Simulation summary

rhombohedral AgCoO₂ (silver cobalt oxide) (space group R3̄m, #166), (112̄0) surface plane, 5.7 Å slab by DFT-PBEsol → ionization energy 4.50 eV
trigonal AlGaNAs (space group P3m1, #156), (112̄0) surface plane, 7.1 Å slab by optB88-vdW → ionization energy 5.24 eV
ScNbN2Br2 (space group Pmm2), sheet, 2 layers by PBE+D3(BJ) (remark: doubtful) → ionization energy 6.89 eV
monoclinic Sn₇S₂Se₅ (space group C2/m, #12), (110) surface plane, 8.1 Å slab by DFT-PBEsol → ionization energy 4.77 eV
rock salt silver chloride, (110) surface plane, 9.6 Å slab by DFT-PBE → ionization energy 5.42 eV; vs experimental value: AgCl (Fm-3m): ionisation energy 7.55 eV (UPS)
α-tin monoxide, two-dimensional structure, 2-layer slab by PBE+D3 → ionization energy 4.51 eV; vs experimental value: SnO (P4/nmm): ionisation energy 4.65 eV (film, p-type, measured in air, photoelectron spectroscopy in air)
monoclinic PtHfS₂Se₂ (space group Pm, #6), two-dimensional structure, 2-layer slab by DFT-r2SCAN (remark: doubtful) → ionization energy 6.05 eV
orthorhombic Ta₂O₅ (tantalum pentoxide) (space group Cmmm, #65), (010) surface plane, 13.0 Å slab by PW91 → ionization energy 5.65 eV
ilmenite-type lithium tantalate, (112̄0) surface plane, 5.3 Å slab by DFT-PBE → ionization energy 7.00 eV
HfO2, (100) film, about 10 Å thick, with Se for the outermost O by DFT-PBE → ionization energy 5.61 eV
rh-indium oxide, (0001) surface plane, 7.2 Å slab by DFT (LDA) → ionization energy 6.88 eV; vs experimental value: In2O3 (Ia-3): ionisation energy 8.15 eV
beta-tin nitride, (0001) surface plane, 8.6 Å slab by DFT-r2SCAN → ionization energy 5.95 eV; vs experimental value: Sn3N4 (Fd-3m): ionisation energy 5.9 eV (film)
tetragonal Al₃PAs₂ (space group I4̄m2, #119), (100) surface plane, 3.9 Å slab by DFT-PBEsol → ionization energy 5.88 eV
beta-silicon carbide, (110) surface plane, 7.7 Å slab, dangling bonds saturated with H by DFT-PBE → ionization energy 5.13 eV
GeTe (germanium telluride), two-dimensional structure by DFT-r2SCAN → ionization energy 4.27 eV
Ge2Si (space group P3m1), (11-20) surface, 5.9 Å film, hydrogen-capped by HSE06@PBE → ionization energy 5.05 eV
stishovite (silica) (space group P4₂/mnm, #136), (001) surface plane, 6.7 Å slab by HSE06@PBE → ionization energy 8.36 eV; vs experimental value: SiO2 (amorphous): ionisation energy 9.4 eV
orthorhombic germanium selenide, two-dimensional structure, 2-layer slab by HSE06@PBE → ionization energy 4.81 eV; vs experimental value: GeSe (orthorhombic (GeS-type, Pnma)): ionisation energy 5.47 eV (photoemission)
RbGaF4 (space group I-4m2), (100) surface, 14.8 Å film by HSE06@PBE → ionization energy 10.33 eV
tetragonal ordered Ge₀.₅Si₀.₅O₂ (space group I4₁md, #109), (110) surface plane, 4.3 Å slab by DFT (LDA) → ionization energy 8.97 eV
Al₆Te₂SSe₃, two-dimensional structure by rSCAN (remark: doubtful) → ionization energy 5.96 eV
rhombohedral B₂NP (space group R3m, #160), (112̄0) surface plane, 5.8 Å slab by DFT-HSE06 → ionization energy 5.88 eV
ZnGeCl6, neutral Zn vacancy in a sheet, 32-atom cell by HSE03 → ionization energy 8.22 eV
Sr2PbO4-type cadmium stannate, (010) surface plane, 14.9 Å slab by DFT-PBEsol → ionization energy 5.92 eV